DFT results

- Ca2SiO4 [P212121], no spin: r2SCAN meta-GGA theoretical density 3.26 g/cc, cohesive energy per atom 6.18 eV per atom; vs experimental value: Ca2SiO4 (phase not stated): density 3.28 g/cm³ (293 K)
- rhombohedral CoH6Na3 [R-3]: HSE06 hybrid DFT computed E_gap 4.44 eV
- trigonal rubidium hexafluorohafnate [P-3m1], pH: 7: a Pourbaix diagram (r2SCAN, with tabulated energies of ions and oxides) thermodynamic driving force for aqueous decomposition at pH 7 and a potential of 1.23 V 0.26 eV per atom, atomic fraction lost to dissolution or gas evolution at pH 7 and 1.23 V (excluding O and H) 89 %, volume of oxygen-bearing solid decomposition products relative to the original volume at 1.23 V and pH 7 0.2
- KNaPdTe2 [Cmc21]: r2SCAN meta-GGA clamped-ion dielectric permittivity ε(∞) 7.63, frequency of the lowest-lying optic mode at the zone centre 30 1/cm, highest phonon frequency at Γ with the non-analytical term correction 203 1/cm
- antifluorite Be2B [Fm-3m]: PBEsol with the coupling to phonons electronic specific heat coefficient γ 2.72 mJ/(mol K²)
- monoclinic BrInSb2Se4 [C2/m]: a calculation of effective masses (r2SCAN on HSE06+D3's structure, without spin-orbit coupling) avg. m_h* 0.61 mₑ, conduction-band density of states effective mass 0.51 mₑ, lightest principal electron mass 0.17 mₑ, electron effective mass in the heaviest direction 0.70 mₑ, vertical energy gap from the conduction band edge to the next band up 0.43 eV, hole density-of-states effective mass 1.04 mₑ
- tetragonal GeMn3N [I4/mcm]: r2SCAN meta-GGA max. atomic moment 3.24 Bohr magnetons, net magnetization 0.60 T, modulus of the electron spin polarization P(E_F) 24 %, min(E_non-FM) − E_FM -220 meV per magnetic atom; vs experimental value: saturation moment per atom 0.158 μB (T4 tetragonal, approximate, extrapolated to 0 K and infinite field)
- orthorhombic rubidium trisulfide [Cmc2_1]: DD-r2SCANH with spin-orbit coupling smallest vertical gap relative to the band gap E_g, both from DD-r2SCANH 0.06 eV
- alpha-sodium disulfide, temperature: 300: Boltzmann equation in PET-MAD (on a structure that the potential relaxed and DFT didn't) direction-averaged lattice thermal conductivity at 300 K from the phonon BTE with a machine-learning interatomic potential 2.20 W/mK, MLIP-BTE lattice thermal conductivity κ_L in the best-conducting direction at 300 K 2.30 W/mK, phonon thermal conductivity κ_ph in the direction where it is lowest, from the Boltzmann equation with an ML potential at 300 K 2.00 W/mK, κ_L anisotropy (max/min) at 300 K from the phonon BTE with an ML potential 1.13, MLIP-BTE average κ_lat at 300 K with no isotope scattering 2.20 W/mK, average phonon linewidth-to-frequency ratio at 300 K from the Boltzmann transport equation with a machine-learned interatomic potential 4.6 %
- YBi2O4I [P4/mmm]: r2SCAN meta-GGA theoretical density 7.83 g/cc, formation energy with respect to competing phases -58 meV atom⁻¹, cohesive energy per atom 4.76 eV per atom
- monoclinic bromine nitrate [P2_1]: r2SCAN+rVV10 net magnetic moment μ 0.00 μB per atom
- tetragonal Bi2NaZn2 [I4/mmm]: a learned potential, which relaxed it where DFT didn't equilibrium volume predicted by a machine-learned interatomic potential 26.36 A^3/atom, MLFF formation energy at the MLFF-optimized geometry -0.134 eV per atom, MLIP E_hull (MLIP-relaxed structure) 26 meV atom⁻¹